Simulation summary

When δ-WN is calculated with GGA-PBEsol, the bulk elastic modulus is 407 GPa. Experiment gives WN (P-6m2) a bulk modulus of 342 GPa (powder, hydrostatic volume compression). When Ba2PbP2 (Cmc21) (on the lattice of Ba2PbAs2) is calculated with GGA-PBEsol (remark: doubtful: the gap is so narrow that the bands may be inverted), the electron effective mass is 0.39 m_e. When In2Al2AsSb3 (No. 44) (pressurized to 1 GPa) is calculated with GGA-PBEsol, the mean density of states in a window of roughly ±0.2 eV centred on E_F is 0.497 states/eV per atom. We ran r2SCAN meta-GGA on an atomically thin sheet of ZrPtS2Se2 (uniaxially strained by +1.5% along a shortest lattice vector) and found that its lattice parameter along the a axis is 3.730 Å, its unit cell dimension b is 6.082 Å, its average nearest-neighbour interatomic distance is 2.472 Å, its vertical distance between the top and bottom atoms is 3.166 Å, its shortest S nearest-neighbour distance is 2.421 Å and its longest S–X distance (X = first-shell neighbor) is 2.592 Å. When monoclinic wolframite ScNbO4 is calculated with GGA-PBEsol (remark: doubtful), the harmonic mean of the directional hole effective masses is 2.547 m_e. We ran r2SCAN meta-GGA on SiGe (No. 187) ((0001) in-plane biaxial strain of +1.6%, no out-of-plane cell relaxation) (remark: doubtful) and found that its static dielectric constant ε_0 is 13.1. We ran WC on GaAlO3 (No. 8) (ε_biax = +3% in the (100) plane) and found that its electron effective mass is 0.30 m_e. When Ru4GeSi3 (No. 146) (ε_biax = +1% in the (0001) plane) is calculated with PET-OMAD-S (machine-learned potential), the mean atomic volume is 13.3 Å^3/atom.